DFT results

PET-OMat-S (machine-learned potential) run on Mg2PbSiAs4 (I-4) finished: V/N = 27.0 Å³ per atom
r2SCAN+rVV10 run on In2SnS (I-42d) finished: V/N = 30.5 Å³ per atom
r2SCAN+rVV10 run on ordered Mo0.5W0.5Fe4 (Cmmm) finished: V/N = 12.2 Å³ per atom
PBEsol run on Zr4Pt3NiGe4 (R3m) finished: V/N = 18.6 Å³ per atom
HISS run on Pb6HgSe3Te4 (R3m) finished: V/N = 41.2 Å³ per atom
r2SCAN-L run on HfTiGa2 (P4/mmm) finished: V/N = 16.8 Å³ per atom
r2SCAN run on ordered Ga0.4Al0.6N (Imm2), at a pressure of 15 GPa finished: V/N = 10.1 Å³ per atom
r2SCAN run on CoMn (R-3m) finished: V/N = 10.2 Å³ per atom
PBEsol run on WNi8 (I4/mmm) finished: V/N = 10.9 Å³ per atom
r2SCAN+D4 run on GaB2 (P6/mmm) finished: V/N = 9.2 Å³ per atom
PET-OMAD-S (machine-learned potential) run on V4CrFe (P4/mmm), +2% equibiaxial strain in (001) finished: V/N = 12.3 Å³ per atom
mBEEF run on SrCuH3 (Cmc21), at a pressure of 5 GPa finished: V/N = 11.5 Å³ per atom
PBEsol run on zinc-blende HgSe (F-43m) finished: V/N = 28.9 Å³ per atom; vs experimental value: volume = 28.15 Å³/atom (diffraction)
PBEsol run on Cu4TiTe4 (I-42m) finished: V/N = 22.9 Å³ per atom
r2SCAN run on Mg3Cd5S5Te3 (P3m1) finished: V/N = 28.0 Å³ per atom
rev-vdW-DF2 run on 2H-MoTe2 (P63/mmc), +1% [11-20] uniaxial strain finished: V/N = 25.8 Å³ per atom; vs experimental value: unstrained MoTe2 (P63/mmc): volume = 24.96 Å³/atom (diffraction)